Computed values

SevenNet-l3i5 (machine-learned potential) gives ordered Hf₀.₂Zr₀.₈O₂ (space group I4/m) (+1.5% (100) biaxial strain, out-of-plane dimension fixed) (remark: without LO-TO splitting) a highest-frequency Γ mode without LO–TO splitting of 605 cm⁻¹. GFN1-xTB (tight binding) predicts that BN (space group Fmm2) (remark: without LO-TO splitting) has a highest-frequency Γ mode without LO–TO splitting of 1255 cm⁻¹. Measurements on BN (hexagonal, P63/mmc) find a highest zone-centre phonon of 1370 cm⁻¹ (Lorentz oscillator parameters from literature infrared data). PET-MAD-S 1.6 (machine-learned potential) predicts that Rb₄SnS₄ (space group P4̄3m) (remark: without LO-TO splitting) has a highest-frequency Γ mode without LO–TO splitting of 325 cm⁻¹. rigid-ion Morse (force field) gives Sn2GeSiO8 (space group Cmmm) (remark: without LO-TO splitting) a highest-frequency Γ mode without LO–TO splitting of 932 cm⁻¹. PBEsol gives wurtzite GaSb (space group P63mc) (+1.12% shear strain between [1-100] and [11-20]) (remark: without LO-TO splitting) a highest-frequency Γ mode without LO–TO splitting of 220 cm⁻¹. In the lab, GaSb (F-43m) shows a highest zone-centre phonon of 226 cm⁻¹ (by Raman scattering, on a bulk sample). MACE-MPA-0 (machine-learned potential) gives NaCa2Sb3O10 (space group P4/mmm) (remark: without LO-TO splitting) a highest-frequency Γ mode without LO–TO splitting of 854 cm⁻¹. PET-OMat-S (machine-learned potential) predicts that Ta₃Te₅Se (space group Cm) (remark: without LO-TO splitting) has a highest-frequency Γ mode without LO–TO splitting of 226 cm⁻¹. PET-OMAD-S (machine-learned potential) predicts that WC-type NbN (remark: without LO-TO splitting) has a highest-frequency Γ mode without LO–TO splitting of 540 cm⁻¹. MACE-MPA-0+D3(BJ) (machine-learned potential) predicts that ordered Cd₀.₂₅Zn₀.₇₅O (space group R3m) (remark: without LO-TO splitting) has a highest-frequency Γ mode without LO–TO splitting of 568 cm⁻¹. rSCAN predicts that rock salt NbC (remark: without LO-TO splitting) has a highest-frequency Γ mode without LO–TO splitting of 517 cm⁻¹. Experimentally, it has a zone-centre TO phonon of 17 THz (zone-centre optical mode, TO and LO not distinguished). rVV10 gives Sn₃S₄Se₂ (space group P3̄m1) (remark: without LO-TO splitting) a highest-frequency Γ mode without LO–TO splitting of 315 cm⁻¹. PBE predicts that wurtzite InSb (space group P6₃mc) (P = 0.5 GPa) (remark: without LO-TO splitting) has a highest-frequency Γ mode without LO–TO splitting of 169 cm⁻¹. Measurements on InSb (zinc blende, F-43m) at ambient pressure find a highest zone-centre phonon of 180 cm⁻¹ (Raman spectroscopy). CHGNet 0.3.0 (machine-learned potential) gives ordered Sn₀.₅Ge₀.₅O₂ (space group Cmmm) (remark: without LO-TO splitting) a highest-frequency Γ mode without LO–TO splitting of 734 cm⁻¹. PET-OMAD-S (machine-learned potential) predicts that hexagonal MoSi₂ (+1.6% strain applied along the [11̄00] axis) (remark: without LO-TO splitting) has a highest-frequency Γ mode without LO–TO splitting of 405 cm⁻¹. In the lab, unstrained MoSi2 (I4/mmm) shows a highest zone-centre phonon of 440 cm⁻¹ (Raman scattering). PBEsol predicts that ordered Ba₀.₅Ca₀.₅Al₄ (space group Cmmm) (remark: without LO-TO splitting) has a highest-frequency Γ mode without LO–TO splitting of 386 cm⁻¹. PBEsol gives AgCuAl₂S₄ (space group I4̄) (remark: without LO-TO splitting) a highest-frequency Γ mode without LO–TO splitting of 446 cm⁻¹. PBE+D3(BJ) gives hexagonal GaN (-1.5% strain applied along the [0001] axis) (remark: without LO-TO splitting) a highest-frequency Γ mode without LO–TO splitting of 684 cm⁻¹. In experiments on unstrained GaN (P63mc), the highest zone-centre phonon is 692 cm⁻¹ (300 K, inelastic x-ray scattering). PET-OMat-S (machine-learned potential) gives HfNbTi₂Si₄ (space group Pmmm) (remark: without LO-TO splitting) a highest-frequency Γ mode without LO–TO splitting of 376 cm⁻¹. MACE-MPA-0 (machine-learned potential) predicts that ScAlO₃ (space group C2/m) (remark: without LO-TO splitting) has a highest-frequency Γ mode without LO–TO splitting of 742 cm⁻¹. r²SCAN gives B2 NiAl (space group Pm-3m) (remark: without LO-TO splitting) a highest-frequency Γ mode without LO–TO splitting of 311 cm⁻¹. r²SCAN predicts that B2 YIr (remark: without LO-TO splitting) has a highest-frequency Γ mode without LO–TO splitting of 149 cm⁻¹. MACE-MPA-0+D3(BJ) (machine-learned potential) predicts that ordered Sc₀.₈Ga₀.₂N (space group R3̄m) (remark: without LO-TO splitting) has a highest-frequency Γ mode without LO–TO splitting of 651 cm⁻¹. CHGNet 0.3.0 (machine-learned potential) predicts that AlBNAs (space group R3m) ((0001) plane strained biaxially by -0.75%) (remark: without LO-TO splitting) has a highest-frequency Γ mode without LO–TO splitting of 624 cm⁻¹. r²SCAN gives MgScSe₂I (space group I4̄m2) (P = 3 GPa) (remark: without LO-TO splitting) a highest-frequency Γ mode without LO–TO splitting of 318 cm⁻¹.